Simulation summary

- Sr2SnS3Se (Ama2): HSE (remark: without LO-TO splitting) highest phonon wavenumber at q = 0 (without LO–TO splitting) 360 cm^-1
- NiAlP (F-43m): r²SCAN (remark: without LO-TO splitting) highest phonon wavenumber at q = 0 (without LO–TO splitting) 319 cm^-1
- GaPS2Se2 (P1): r²SCAN (remark: without LO-TO splitting) highest phonon wavenumber at q = 0 (without LO–TO splitting) 521 cm^-1
- FrAg<sub>3</sub>S<sub>2</sub> (P-3m1): GGA-PBEsol (remark: without LO-TO splitting) highest phonon wavenumber at q = 0 (without LO–TO splitting) 362 cm^-1
- gamma-silicon nitride (Fd-3m), ε<sub>biax</sub> = +3% in the (111) plane, all other strains zero: HSE (remark: without LO-TO splitting) highest phonon wavenumber at q = 0 (without LO–TO splitting) 925 cm^-1; vs experiment: unstrained Si3N4 (beta, P63/m): highest zone-centre phonon 1045 cm⁻¹ (ceramic, 300 K, micro-Raman)
- In<sub>3</sub>Al<sub>2</sub>N<sub>3</sub>As<sub>2</sub> (R3m): PET-OMat-S (machine-learned potential) (remark: without LO-TO splitting) highest phonon wavenumber at q = 0 (without LO–TO splitting) 619 cm^-1
- MgLa<sub>2</sub>HfO<sub>6</sub> (R-3): r²SCAN (remark: without LO-TO splitting) highest phonon wavenumber at q = 0 (without LO–TO splitting) 718 cm^-1
- MgHg2ZnS4 (R3m): r²SCAN (remark: without LO-TO splitting) highest phonon wavenumber at q = 0 (without LO–TO splitting) 371 cm^-1
- TiTeH<sub>2</sub> (R-3m), in the HfTeH<sub>2</sub> lattice: r²SCAN+rVV10 (remark: without LO-TO splitting) highest phonon wavenumber at q = 0 (without LO–TO splitting) 1263 cm^-1
- TaNi<sub>2</sub>Al<sub>3</sub> (P4/mmm): GAM (remark: without LO-TO splitting) highest phonon wavenumber at q = 0 (without LO–TO splitting) 352 cm^-1
- potassium tellurate (I-42m): r²SCAN (remark: without LO-TO splitting) highest phonon wavenumber at q = 0 (without LO–TO splitting) 796 cm^-1
- Sc<sub>3</sub>GaN (Pm-3m): SevenNet-0 (machine-learned potential) (remark: without LO-TO splitting) highest phonon wavenumber at q = 0 (without LO–TO splitting) 314 cm^-1